Simulation summary

sodium silver arsenide Na2AgAs [No. 63] / r²SCAN+rVV10 / mean atomic volume: 22.3 Å3/atom; vs experimental value: Na2AgAs (C2221): volume = 22.60 Å³/atom (diffraction)
intermetallic Mn4Pd [No. 139] / DFT (r2SCAN) / density: 7.31 g/cc / decomposition energy ΔE_d (compound minus competing phases): 7 meV/atom / atomisation energy per atom: 3.61 eV/atom / DOS(E_F): 0.49 per eV per atom
cesium chromium fluoride CsCr2F6 [No. 74] / r²SCAN+rVV10 / formation energy from the elements: -3.06 eV/atom
cubic CsMnF3 [Pm-3m], start: HSE06 / spin-polarised G0W0@HSE06 / energy of the lowest unoccupied d state relative to the CBM (G0W0 on HSE06): 1.99 eV
Li4VO4F [No. 82] / DFT (r2SCAN) / density: 2.58 g/cc / atomisation energy per atom: 4.98 eV/atom
Zr6Co2Cu [I4/mcm] / DFT-PBE / formation energy from the elements: -0.22 eV/atom
InCrF3 [I4/mcm] / r²SCAN+U / net magnetic moment μ: 0.00 μB/atom
lithium niobium nitride LiNbN2 [No. 166] / DFT (r2SCAN) / calculated minimum vertical gap between the valence and conduction bands: 1.65 eV